Simulation summary

* GdRh3 (space group P63/mmc): r²SCAN (remark: the magnetic order is undecided) net magnetic moment 1.74 μB/atom
* Mn2VSi (space group Fm-3m): r²SCAN net magnetic moment 0.25 μB/atom
* MnV₂O₄ (space group I4₁/a), gap: own, wavelength: 589, thickness: 500: r²SCAN+U with independent particles and r²SCAN+U's gap, at long wavelengths long-wave refractive index by independent particles 2.36, long-wave birefringence by independent particles 0.121
* SnI3 (space group R-3): r²SCAN+rVV10 formation energy -0.37 eV/atom
* Ba₂Mg(BO₃)₂ (space group R-3m): r²SCAN volume 12.4 Å³/atom; vs expt.: volume = 12.38 Å³/atom (diffraction)
* TmPd₅In₄ (space group R-3m): PBE volume 18.5 Å³/atom
* ErAl3(BO3)4 (space group R32): r²SCAN0 (remark: 4f moments left out) net magnetic moment 0.00 μB/atom
* Ta₇GeTe₂ (space group Pmma): PBE density 12.85 g/cm³, energy above competing phases 164 meV/atom, cohesive energy 6.63 eV/atom, states at Fermi level 0.68 per eV per atom
* CaMnNI (space group P-3m1): r²SCAN+rVV10 volume 20.6 Å³/atom
* Ag₂AuCl₄ (space group P-1): r²SCAN+rVV10 volume 23.4 Å³/atom
* K3Na3As2 (space group Pn-3m): r²SCAN density 2.60 g/cm³, energy above competing phases 55 meV/atom, cohesive energy 1.91 eV/atom
* MnTaO₄ (space group P2/c): PBE volume 11.2 Å³/atom
* Cs₂Hg₃Te₄ (space group Pnma): HSE06 computed band gap 1.40 eV
* Na₂PdC₂ (space group P-3m1): HSEsol volume 17.8 Å³/atom
* CPNF₂ (space group Pmn2₁): r²SCAN+D4 formation energy -0.96 eV/atom
* Hg2AuS2F (space group P21): HSE06 computed least direct gap 2.99 eV